With our DFT code (PBE), we obtain for the silver (100) surface coated with NiO and then MgO at a compressive strain of 0.3% a WF of 3.52 eV, a ΔE_ord of 150 meV, an in-plane stress of the film of 1.97 N/m and a work per unit area to separate the interface into two free surfaces of 0.842 J m-2.

With HSE06+D3, we obtain for thiogallate-type cadmium aluminum sulfide a computed minimum direct band gap of 4.19 eV, a mass density of 3.21 g/cm³ and an energy relative to competing phases of 40 meV/atom. In the lab, it shows an optical gap of 3.94 eV (assuming a direct transition, at 85 K, from optical transmittance and reflectance, on a single crystal) and a density of 3.04 g/cm³ (tetragonal, experimental).

With r2SCAN+rVV10, we obtain for HfSSe (space group P2/m, monoclinic) a net spin moment of 0.0 μB/atom.

With HSE06 multiphonon capture (equal parabolas, linear coupling) plus radiative capture, we obtain for the calcium–sulfur defect pair in the Ga32In4N36 lattice a log₁₀ of the hole capture rate constant of -6.61 cm³/s.

With GGA-PBE, we obtain for the (11-20) surface of trigonal BaSi2 (space group P-3m1) a surface energy γ of 0.5 J m-2.

With rev-vdW-DF2, we obtain for Cl12MgPbZn3 (space group P312, trigonal) a mean atomic volume of 23 Å^3/atom.

With r²SCAN, we obtain for the (111) surface of Cd2GeO4 (space group Fddd) a semi-local DFT ionization potential (IP) of 5.85 eV and an electron affinity at the semilocal level of 4.20 eV.

With HSE, we obtain for As2Ba2Zn (space group Ibam, orthorhombic) a computed Eg of 1.2 eV.

With r²SCAN, we obtain for Ge3In2O18Te3 (space group P321, trigonal) a mass density of 6.03 g/cm³, an energy relative to competing phases of 43 meV/atom and a cohesive energy (E_coh) of 4.28 eV atom⁻¹.

Calculations on a (0001)-oriented HTc2 surface (space group P-3m1, trigonal) with r2SCAN+rVV10 yield a surface energy γ of 2.3 J m-2.

With Quantum ESPRESSO (PBE), we obtain for 2H-C (thickness 10 µm, doping 2E15 cm⁻³) (remark: an upper limit) a common logarithm of the tunnelling current at the onset of breakdown of -20 A/cm².

Calculations on the (01-12) facet of lithium hexafluoroaurate (LiAuF6) (space group R-3, rhombohedral) with HSE06, with the vacuum from r2SCAN+rVV10 yield an IP_HSE06 of 11.25 eV and an electron affinity χ calculated with HSE06 of 6.98 eV.

Calculations on rock salt lithium fluoride with DD-r2SCANH yield a bandgap difference (lowest direct − fundamental, DD-r2SCANH) of 0.00 eV.

Calculations on a (100)-oriented BiPb3 surface (space group Pm-3m, cubic) with r2SCAN+rVV10 yield a surface energy γ of 0.5 J m-2.

Calculations on Ca2Cl2O5Ti2 (space group I4/mmm, tetragonal) with HSE yield a computed Eg of 3.6 eV.

Calculations on inverse perovskite AlNSc3 with r²SCAN yield a net spin moment of 0.0 μB/atom.

Calculations on a (001)-oriented CuMo6S8 surface (space group P1, triclinic) with r²SCAN yield a surface energy γ of 0.5 J m-2.

With GGA-PBEsol, we obtain for ⅔ Br + ⅓ Cl on the Si face of 3C-SiC(111) at −2.5% strain a grafting energy (ΔE_graft) of 0.166 eV per site.

Calculations on Y2Si3O3N4 (space group P-421m) with r²SCAN yield a mass density of 4.30 g/cm³, an energy relative to competing phases of 26 meV/atom and a cohesive energy (E_coh) of 6.50 eV atom⁻¹.

Calculations on Rh3Te8 (space group P2/m, monoclinic) with GGA-PBEsol yield a mass density of 8.08 g/cm³ and a density of states at the Fermi level of 0.51 per eV per atom.

With r²SCAN, we obtain for B2CGdRh2 (space group I4/mmm, tetragonal) a mean atomic volume of 12 Å^3/atom.

With r²SCAN, we obtain for B2O10Rb2Si3 (space group I212121, orthorhombic) a net spin moment of 0.0 μB/atom.

Calculations on TaS2Cl2 (space group C2/m) with r2SCAN+rVV10 yield a mass density of 4.88 g/cm³ and a cohesive energy (E_coh) of 4.66 eV atom⁻¹.

Calculations on barium bromate (Ba(BrO3)2) (space group Fdd2, orthorhombic) with r²SCAN yield a mean atomic volume of 18 Å^3/atom. When Ba(BrO3)2 (C2/c) is measured, the volume is 17.99 Å³/atom (diffraction).